* CSi₇ (No. 156), under 6 GPa pressure: LDA average volume per atom 16.4 A^3/atom
* Al₃GaS₆ (No. 146): PBE softest optical mode frequency at q = 0 (negative if unstable) 108.6 1/cm
* TaMoS₃Se (No. 156), (0001) in-plane biaxial strain of -0.8%: LDA computed electronic band gap 0.00 eV
* NbWMo₆ (No. 47), uniaxial [100] strain of +3.6%: PBE computed electronic band gap 0.00 eV
* Ti3VO8 (C2/m), +5.4% shear strain between [010] and [100]: SCAN net spin moment 0.08 μB per atom
* Ni₂HgSi (No. 123): PBE softest optical mode frequency at q = 0 (negative if unstable) 57.26 1/cm
* InGaAlAs₃ (No. 156): rSCAN computed minimum direct band gap 0.584 eV
* In₂SeS, freestanding sheet: r2SCAN (remark: doubtful) electron affinity χ 4.26 eV
* D022 TiAl₃: r2SCAN (remark: without LO-TO splitting) highest phonon wavenumber at q = 0 (without LO–TO splitting) 362 1/cm
* HfZrO₄ (No. 14): PBEsol energy per atom referenced to the Pc structure 65.91 meV atom⁻¹
* Ga₂Al₃NP₄ (No. 8): PET-OMAD-S (machine-learned potential) average volume per atom 17.9 A^3/atom
* Nd₃CoAlS₇ (No. 173): PBE lattice parameter a 9.822 angstrom, c-axis length 6.228 angstrom
* Sb₄Te₃Se₃ (No. 8), -2.25% biaxial strain parallel to (001), zero out-of-plane strain: PET-OMAD-S (machine-learned potential) strain energy 7.581 meV atom⁻¹, average in-plane stress (tensile positive) -2.063 GPa
* Ga₂PAs (No. 26), uniaxial [010] strain of +3.6%: HSE06@PBE computed electronic band gap 1.22 eV [lab value: unstrained Ga2PAs (alloy, F-43m): band gap = 2.0 eV (300 K)]
* Ge₉Si (No. 160): PBE+D3(BJ) (remark: doubtful: the gap is so narrow that the bands may be inverted) electron band mass 0.02 m_0
* InAl7N8 (Cmmm): PBEsol crystal density 4.865 g/cm3, mean nearest-neighbour (NN) spacing 2.009 angstrom, lattice parameter a 5.851 angstrom, unit-cell edge length b 8.271 angstrom, c-axis length 5.865 angstrom, ⟨dNN⟩ (In site, 6-fold coordination) 2.178 angstrom
* InSbNAs (No. 160): HSE03 computed minimum direct band gap 0.851 eV
* WSeTe (No. 187): LDA (remark: doubtful: the gap is so narrow that the bands may be crossed or inverted) computed electronic band gap 0.14 eV
* Ga₃PAs₂ (No. 8), Cm configuration: HSE06@PBE computed electronic band gap 1.64 eV
* La2ScGa9 (P-3m1): PBEsol density of states within about 0.4 eV of the Fermi energy 0.452 states/eV per atom
* AuAgIn (No. 216): PBEsol average volume per atom 21.6 A^3/atom
* Cd₂SSe (No. 123), (001) in-plane biaxial strain of +2%: PBE (remark: doubtful) density of states within about 0.2 eV of the Fermi energy 0.100 states/eV per atom
* Ba₂HfTiO₆ (No. 225): PBEsol (remark: doubtful: the cells may differ in a second way, such as a distortion that only some of them made, so their differences needn't come from the stated change) average volume per atom 13.4 A^3/atom
* Sr₂LaNbO₆ (No. 123): PBE average volume per atom 16.4 A^3/atom
* Th2Ag (I4/mcm): BLYP (remark: doubtful) density of states within about 0.2 eV of the Fermi energy 1.313 states/eV per atom
* Cd₆ZnSTe₆ (No. 8), (100) in-plane biaxial strain of +0.5%: PBE orientationally averaged effective hole mass (harmonic average) 0.161 m_0
* Al₃PAsSb (No. 44), cell parameters taken from Ga₃PAsSb: PET-MAD-S 1.6 (machine-learned potential) arithmetic mean of the Voigt and Reuss shear moduli 36.89 GPa, aggregate Young's modulus Y (VRH) 93.63 GPa, polycrystalline Poisson's ratio ν (Hill average) 0.269, longitudinal sound speed in the polycrystalline material 5.705 km/s, transverse acoustic velocity vT in polycrystalline form 3.207 km/s, ΘD (elastic) 369.3 K
* MgCd2ZnS4 (I-4): PBE computed electronic band gap 1.76 eV
* KBiV₂O₆ (No. 99): PBE+U net spin moment 0.00 μB per atom
* ScTi₆W (No. 187): r2SCAN+rVV10 density of states within about 0.2 eV of the Fermi energy 1.161 states/eV per atom
* PtTe (No. 166): WC density of states within about 0.2 eV of the Fermi energy 0.461 states/eV per atom, ⟨vF⟩ 8.222 10⁵ m/s
* ZrMo₂ReS₈ (No. 156), (0001) in-plane biaxial strain of +2.4%: PBE+D3(BJ) lattice parameter a 3.340 angstrom, c-axis length 23.61 angstrom, crystal density 5.282 g/cm3, mean nearest-neighbour (NN) spacing 2.454 angstrom, minimum first-shell coordination distance d_min of Mo 2.445 angstrom, longest Mo bond length in the first coordination shell 2.448 angstrom